Calculated properties

GGA-PBEsol run on VNiSbO6 (space group Cc) (remark: not the ground state) finished: theoretical density = 4.447 g cm⁻³, average nearest-neighbour interatomic distance = 1.809 angstrom, cell length a = 10.37 angstrom, b = 8.994 angstrom, unit-cell edge length c = 5.595 angstrom, cell angle beta (conventional cell) = 110.4 °
Stillinger-Weber (force field) run on CdTe, -3% biaxial strain in the (001) plane (remark: without LO-TO splitting) finished: maximum zone-center phonon frequency (no LO-TO splitting) = 210 cm⁻¹; vs observed: unstrained CdTe (F-43m): highest zone-centre phonon 141 cm⁻¹ (Raman scattering)
optB88-vdW run on TaPbO3 (space group Pm-3m) (remark: without LO-TO splitting) finished: maximum zone-center phonon frequency (no LO-TO splitting) = 542 cm⁻¹
GGA-PBE run on Pt4ZrY (space group F-43m), on the lattice of ScZrPt4 finished: DOS within ~0.2 eV of E_F = 0.583 states/eV per atom
GGA-PBEsol run on TiCa2SiO6 (space group P4/mmm), +1% uniaxial strain along [110] (remark: doubtful) finished: electron effective mass = 0.54 mₑ
MACE-MPA-0+D3(BJ) (machine-learned potential) run on Al7As4Sb3 (space group R3m), -1.5% biaxial strain in the (0001) plane finished: volume per atom = 24.6 A^3/atom
TPSS run on SnSi5C6 (space group P3m1), -2.4% biaxial strain in the (0001) plane finished: electron effective mass = 0.53 mₑ
r²SCAN run on GaMn (space group Pm-3m) finished: net magnetization = 1.74 μB per atom